Compound & Symmetry & Case & Method & Remark & Result & observed \\
\hline
tetragonal MgLaZn$_2$Ga & I$\bar{4}$m2 & - & WC & - & E$_f$ -0.38 eV atom⁻¹ & - \\
monoclinic Ta$_2$Se$_3$ & P2$_1$/m & - & GGA-PBEsol & - & cell volume per atom 19.4 Å³/atom & - \\
cubic TiIrBi & F$\bar{4}$3m & constrained to the TiCoBi lattice & HSE & - & calculated lowest direct bandgap 2.636 eV & - \\
rhombohedral Au$_2$ZnSb & R3m & - & HISS+SOC & - & cell volume per atom 20.5 Å³/atom & - \\
trigonal In$_2$GaN$_3$ & P$\bar{3}$m1 & -1.5% uniaxial strain parallel to [0001] & PBEsol0 & - & calculated E$_{gap}$ 2.16 eV & - \\
bismuthinite (Bi$_2$S$_3$) & Pnma & - & PET-OMat-S+D3(BJ) (machine-learned potential) & - & cell volume per atom 24.2 Å³/atom & volume = 25.11 Å³/atom (diffraction) \\
CaF2-type NiSi$_2$ & - & biaxially strained by -2.25% in the (110) plane & r²SCAN & - & frequency of the lowest Γ-point optical mode (negative values denote imaginary frequencies) 311.3 cm⁻¹; electron-phonon interaction constant lambda 0.270; electron mean free path at room temperature 14.75 nm & - \\
ScAgZrS4 & Imma & - & HSE & - & calculated lowest direct bandgap 1.393 eV & - \\
KHF2 & R-3m & - & HSE06+BSE & - & E$_b$ (lowest direct exciton) 2.447 eV; lowest bright exciton energy 6.724 eV; refractive index n at 589 nm with electron-hole interaction 1.360 & KHF2 (I4/mcm): refractive index = 1.352 (at 589 nm, middle principal value) \\
trigonal Mg$_6$IrAg$_2$ & P$\bar{3}$m1 & constrained to the Mg$_6$IrRh$_2$ lattice & GGA-PBEsol & - & DOS near E$_F$ (about ±0.2 eV) 0.346 states/eV per atom & - \\
tetragonal Y$_2$AsO$_2$ & I4/mmm & - & GGA-PBEsol & - & DOS near E$_F$ (about ±0.2 eV) 0.155 states/eV per atom; G$_{VRH}$ 32.19 GPa; modulus of elasticity (Hill average) 85.44 GPa; C$_{11}$ 157.3 GPa; C$_{12}$ 73.41 GPa; C$_{13}$ 36.65 GPa & - \\
orthorhombic Ta$_2$PtPd & Cmmm & - & GGA-PBEsol & - & cell volume per atom 15.8 Å³/atom & - \\
monoclinic Sr$_4$Au$_2$AsP & P2/m & constrained to the Ba$_4$Au$_2$AsP lattice & HISS & - & calculated lowest direct bandgap 1.300 eV & - \\
cubic WIrGe & F$\bar{4}$3m & - & r²SCAN & - & cell volume per atom 17.2 Å³/atom & - \\
monoclinic CaZrTi$_2$O$_7$ & C2 & - & r²SCAN & doubtful & effective mass of electrons 2.70 m₀ & - \\
rhombohedral Sc$_2$SSe$_2$ & R$\bar{3}$m & - & HSE06+D3 & - & cell volume per atom 23.3 Å³/atom & - \\